Computed values

monoclinic LiTe₂Y [C2/m, monoclinic] by HSE06 => volume 31.0 Å³/atom
cubic Ba₂O₆Rb₂ [I2₁3, cubic] by r²SCAN => net moment 0.00 μB/atom
AgBiOSe [P4/nmm] by HSE06+D3 => theoretical band gap 1.13 eV; vs experiment: band gap = 0.96 eV (powder, optical characterization)
monoclinic CrMoNa₂O₄ [P2/m, monoclinic] by r2SCAN+U => volume 11.0 Å³/atom
rhombohedral Cl₃GeNa [R3c, rhombohedral] by rev-vdW-DF2 => volume 25.9 Å³/atom
orthorhombic Pb₃SeTe₂ [Imm2, orthorhombic] by r2SCAN+rVV10 => net moment 0.00 μB/atom
orthorhombic B₃Mo₂W₂ [Imm2, orthorhombic] by r²SCAN => net moment 0.00 μB/atom
TiFe [P63/mmc] by r²SCAN => net moment 0.57 μB/atom